Computed values

Compound & Symmetry & System & experiment & Method & Result \\
\hline
AlO & Imm2 & - & - & DFT (LDA) & computed minimum direct energy gap 2.423 eV \\
K2Sn4SeS7 & P1 & - & - & DFT-HSE06 & computed minimum direct energy gap 2.886 eV \\
Ag$_2$S$_4$SnSr & I222 & - & - & N12-SX & computed minimum direct energy gap 1.881 eV \\
Cd$_4$P$_2$RbSb & R$\bar{3}$m & with the lattice vectors of RbCd$_4$P$_2$As & - & DFT-HSE06 & computed minimum direct energy gap 0.514 eV \\
chalcopyrite AgGaSe$_2$ & - & under +0.75% shear between [110] and [001] & unstrained AgGaSe2 (I-42d): band gap = 1.83 eV (polycrystal, 10 K, photoluminescence) & DFT-r2SCAN & computed minimum direct energy gap 0.806 eV \\
C$_{10}$H$_6$Br$_2$N$_2$O$_4$ & P$\bar{1}$ & at 2 GPa & - & DFT-r2SCAN & computed minimum direct energy gap 1.548 eV \\
AlBr$_6$GaPb & R3 & +1% [11$\bar{2}$0] uniaxial strain & - & HSE06+D3(BJ) & computed minimum direct energy gap 3.604 eV \\
Na2Li2ZrS2O2 & C2/m & - & - & DFT-HSE06 & computed minimum direct energy gap 2.882 eV \\
BaH$_3$In$_3$Ra$_2$Si$_3$ & R3 & - & - & LAK & computed minimum direct energy gap 1.411 eV \\
Pd2SeS3 & P21 & -0.8% biaxial strain in the (001) plane & - & M06-SX & computed minimum direct energy gap 2.065 eV \\
InGeS3 & C2/m & - & - & HSE06+D3(BJ) & computed minimum direct energy gap 1.774 eV \\
MgCdZn4Te6 & P3m1 & - & - & DFT-PBEsol & computed minimum direct energy gap 0.935 eV \\
HfO$_8$Si$_2$Zr & P$\bar{4}$2m & - & - & DFT-HSE06 & computed minimum direct energy gap 4.324 eV; median optical transition energy E$_{med}$ 11.38 eV \\
O$_4$SiSn & Cc & under +4.5% shear between [001] and [010] & - & DFT-r2SCAN & computed minimum direct energy gap 3.844 eV \\
SrCd4O5 & C2/m & - & - & DFT-PBEsol & computed minimum direct energy gap 0.317 eV \\
S$_2$W & P$\bar{6}$m2 & at 1 GPa & S2W (phase not stated) at ambient pressure: smallest direct gap = 1.93 eV (single crystal, 5 K, exciton transition at K point, optical absorption) & DFT (LDA) & computed minimum direct energy gap 1.866 eV \\